Computed values

[PBEsol] A15 Ti₃Sb: lattice constant a = 5.151 Å; vs experimental value: a = 5.217 Å (A15)
[PBEsol] Cs2Te (space group Pnma), (001) surface, 22.8 Å film: mean distance to the nearest neighbour = 3.692 Å, distance between the film's outermost nuclei = 20.84 Å, shortest distance between two atoms = 3.587 Å
[r2SCAN] LuNi2B2C (space group I4/mmm), neutral C vacancy, 30-atom cell: density of states within about 0.4 eV of the Fermi level = 0.381 states/eV per atom
[PBEsol] Fe₃MnPtNi (space group P4mm, #99) (remark: doubtful): net moment = 1.01 μB/atom
[WC] Ti₂CuAl (space group Pmmm, #47): density of states within about 0.4 eV of the Fermi level = 0.945 states/eV per atom
[PBEsol+D3(BJ)] B20 AuBe(001) surface, 7.0 Å thick layer (remark: doubtful: it includes the strain energy of another functional's geometry): surface energy = 2.34 J/m2
[PBE] HfSiO₄ (space group Ima2, #46): lattice constant a = 5.587 Å, lattice constant b = 10.07 Å, lattice constant c = 10.86 Å, density = 2.942 g/cm³, mean distance to the nearest neighbour = 1.729 Å, mean distance from Si to its 4 nearest neighbours = 1.641 Å; vs experimental value: HfSiO4 (tetragonal, I41/amd): density 7 g/cm³ (298 K)
[LDA] CaCuP (space group P6₃/mmc, #194), magnesium substituting for copper, on 1 of 8 sublattice sites (remark: doubtful: it includes the strain energy of another functional's geometry): substitution energy = 0.92 eV
[BLYP] face-centered cubic Ag, substitutional tin atom, on 1 of 27 sublattice sites (remark: doubtful): substitution energy = 0.27 eV
[vdW-DF-cx] Mg₅ZnO₆ (space group Cmmm, #65), antimony substituting for magnesium (site 2 of 3), on 1 of 10 sublattice sites (remark: doubtful: it includes the strain energy of another functional's geometry): substitution energy = 7.86 eV
[HSE06] ordered CuAl₀.₅Ga₀.₅O₂ (space group P3̄m1, #164): computed smallest direct gap = 4.098 eV
[MACE-MPA-0 (machine-learned potential)] BiSbCr2O6 (space group R3): volume = 13.1 Å³/atom
[LDA] Sc₂InAl₃N₆(101̄0) surface (space group P31m, #157), 14.8 Å thick layer: ionization energy = 4.58 eV
[vdW-DF] B2 CoSi: net moment = 0.25 μB/atom
[HSE06] MnZnS₂(112̄0) surface (space group P3m1, #156), 7.7 Å thick layer (remark: not the ground state): largest spin moment on one atom = 4.490 μB
[PBE] zinc-blende BP: energy of formation = -0.42 eV/atom; vs experimental value: formation enthalpy -27.6 kcal/mol (cubic, 298 K)
[PBEsol] Hg4S2TeSe (space group Pm): volume = 28.5 Å³/atom
[MACE-MPA-0 (machine-learned potential)] CSi₅ (space group C2/m, #12): energy of formation = 0.22 eV/atom
[PBE] Hf2Zr2CN3 (space group R3m): lattice constant a = 3.251 Å, lattice constant c = 31.84 Å
[LDA] Ti3CN2 (space group P-3m1), neutral N vacancy, 24-atom cell: density of states within about 0.4 eV of the Fermi level = 0.368 states/eV per atom
[r2SCAN] Ag₅Pb₂O₆ (space group P3̄1m, #162), gallium substituting for lead, on 1 of 4 sublattice sites: lattice constant a = 5.812 Å, lattice constant c = 6.410 Å, mean distance from the doped site to its 6 nearest neighbours = 2.034 Å, change in volume per atom = -5.353 %
[revPBE] zinc-blende CuO: density of states within about 0.4 eV of the Fermi level = 1.051 states/eV per atom
[PET-OMAD-S (machine-learned potential)] Si2CGe (space group P3m1), (11-20) surface, 6.8 Å film: surface energy = 0.56 J/m2
[PET-MAD-S 1.6 (machine-learned potential)] PtZnGa₈ (space group C222, #21): lowest optical phonon at the zone centre (negative if imaginary) = 18.07 cm⁻¹
[PBE] ordered Sr₀.₇₅Ca₀.₂₅ (space group Pm3̄m, #221): density = 2.445 g/cm³, mean distance to the nearest neighbour = 4.175 Å, lattice constant a = 5.904 Å, mean distance from Ca to its 12 nearest neighbours = 4.175 Å, mean distance from Sr to its 12 nearest neighbours = 4.175 Å
[PBE] Ta2Ga3, (100) film, about 10 Å thick ({310} on the underlying cubic axes), with In for the outermost Ga: work function = 4.08 eV
[PBEsol] Ni₃Sn₂Sb₂ (space group C2/m, #12): energy of formation = -0.26 eV/atom
[PBEsol] Mg2Si (space group Fm-3m), (111) surface, 7.3 Å film: mean distance to the nearest neighbour = 2.698 Å, distance between the film's outermost nuclei = 5.098 Å, shortest distance between two atoms = 2.665 Å
[MACE-MPA-0+D3(BJ) (machine-learned potential)] ordered Hf₀.₅Zr₀.₅S₃ (space group Pm, #6): energy of formation = -1.37 eV/atom
[PET-OMAD-S+D3(BJ) (machine-learned potential)] InGa2Al3P3As3 (space group Cm): longitudinal speed of sound in a polycrystal = 5.455 km/s, transverse speed of sound in a polycrystal = 2.955 km/s, elastic Debye temperature = 352.0 K
[PBE] ordered Mg₀.₅Cd₀.₅SnSe₂ (space group Cmmm, #65): density of states within about 0.4 eV of the Fermi level = 0.158 states/eV per atom
[BLYP] rutile IrO₂: energy of formation = -0.98 eV/atom; vs experimental value: formation enthalpy -243 kJ/mol (298 K, Barin thermochemical tables)